Simulation summary

compound  space group  case  method  result  lab value
trigonal O1 Ti6  No. 162  under uniaxial strain of -2% in the [11-20] direction  CHGNet 0.3.0 (machine-learned potential)  V/N 15 Å3/atom  unstrained O1 Ti6 (P-31m): volume = 15.43 Å³/atom (diffraction)
cubic Hf1 Mo4 Sc1  No. 216  pressurized to 5 GPa  TM  DOS near EF (about ±0.2 eV) 0.726 states/eV per atom  -
Tl2SCl4IBr  I4mm  on the lattice of Cs2SCl4IBr  DD-r2SCANH  computed band gap Eg 3.1 eV  -
tetragonal Ir1 Mo1 Pt8  No. 83  -  MACE-MPA-0 (machine-learned potential)  V/N 15 Å3/atom  -